DFT results

Within vdW-DF3-opt2, the (0001) surface plane of YGa3 intermetallic [R-3m] (slab thickness = 9.2 Å) is found to have a work function φ of 3.84 eV.
The (100) surface plane of WPt5 intermetallic [Cmmm] (slab thickness = 7.8 Å) was studied in WC, where its work function φ equals 5.21 eV.
Within DFT (r2SCAN), a slab cut parallel to the (001) plane of PtCu4 intermetallic (t ≈ 7 Å, outermost Cu atoms replaced with Ag) is found to have a work function φ of 4.75 eV.
Within r²SCAN+SOC, the (10-10) surface plane of Ru5Ir intermetallic [P-62m] (slab thickness = 4.0 Å) is found to have a work function φ of 4.38 eV.
When IrTe2 (P-3m1) is measured, the work function is 5.3 eV (single crystal, (001) face, 298 K, photoemission secondary-electron edge). Within DFT-PBEsol, the (100) surface plane of triclinic IrTe2 [P-1] (slab thickness = 9.1 Å) is found to have a work function φ of 4.84 eV.
Within SCAN+rVV10, the (110) surface plane of ScZrZn2 intermetallic [P4/mmm] (slab thickness = 11.5 Å) is found to have a work function φ of 4.02 eV.
Within SCAN+rVV10, the (100) surface plane of Ti2Ta2Zn intermetallic [Fmmm] (slab thickness = 6.9 Å) is found to have a work function φ of 4.06 eV.
Within vdW-DF3-opt1, the (10-10) surface plane of zirconium nickel silicide Zr3Ni4Si2 [P-62m] (slab thickness = 21.8 Å) is found to have a work function φ of 3.98 eV.
The (110) surface of Mg4Sc3Ag [P4/mmm] (7.4 Å film) was studied in HISS, where its work function φ equals 3.87 eV.
A slab cut parallel to the (101) plane of vanadium gallium carbide V6Ga2C (about 9 Å thick, orientation given in the ordered crystal's axes, with tungsten in place of the outermost vanadium) was studied in DFT (r2SCAN), where its work function φ equals 4.31 eV.
Within r²SCAN+rVV10, the (110) surface plane of niobium aluminum carbide NbAlC [P4/nmm] (slab thickness = 6.6 Å) is found to have a work function φ of 3.89 eV.
Within vdW-DF-C09, the (100) surface of AgAl [C2/m] (12.2 Å film) is found to have a work function φ of 4.26 eV.
A slab cut parallel to the (010) plane of iridium nickel oxide IrNiO4 (approximately 12 Å in thickness, {110}-oriented in the parent tetragonal frame, sulfur in place of the outermost oxygen) was studied in vdW-DF-C09, where its work function φ equals 5.67 eV.
Within N12, the (11-20) surface plane of PdNi5 intermetallic [P-6m2] (slab thickness = 3.8 Å) is found to have a work function φ of 4.21 eV.
The (101) surface of Mg4ZrAg5 [P4/mmm] (12.4 Å film) was studied in GAM, where its work function φ equals 3.73 eV.
The (100) surface plane of zirconium iridium phosphide ZrIrP [Pnma] (slab thickness = 16.2 Å) was studied in GAM, where its work function φ equals 4.37 eV.